Computed values

compound; space group; case; theory; remark; result; experimental value
MoReTe4; P-6m2; at 6 GPa; LDA; -; density of states within about 0.2 eV of the Fermi energy 0.586 states/eV per atom; -
WS₃; Pm3̄m; at 3 GPa; MACE-MPA-0 (machine-learned potential); doubtful: it includes the strain energy of another functional's geometry; ΔH relative to P4/nmm 73.04 meV/atom; -
FePt; Pm-3m; -; PBE; not the ground state; "density of states within about 0.2 eV of the Fermi energy 1.358 states/eV per atom; ⟨v_F⟩ 3.160 10⁵ m/s; spin polarisation of the electronic states near the Fermi level -79.73 %; highest spin magnetic moment among all atomic sites 3.031 μB"; FePt (CuAuI type, P4/mmm): ordered moment 2.8 μB (for Fe, 300 K, ordered, moment parallel to c, neutron diffraction)
SrZnHf₂O₆; P4/mmm; -; PBEsol; -; mean atomic volume 13.4 Å3/atom; -
In₆AsSb₅; P4̄m2; -; PET-OMat-S (machine-learned potential); -; lowest optical phonon frequency at Γ (imaginary shown as negative) 29.00 1/cm; -
Ba₂TiPbO₆; P4/mmm; -; revPBE; doubtful: it includes the strain energy of another functional's geometry; enthalpy of formation -2.17 eV per atom; -
wurtzite InAs; P63mc; -; SevenNet-l3i5 (machine-learned potential); without LO-TO splitting; top zone-centre optical mode 202 1/cm; InAs (P63mc): highest zone-centre phonon 217.2 cm⁻¹ (nanostructure, 78 K, Raman scattering)
CsPtCoF₅; Imma; -; r2SCAN; -; magnetic moment 0.00 μ_B/atom; -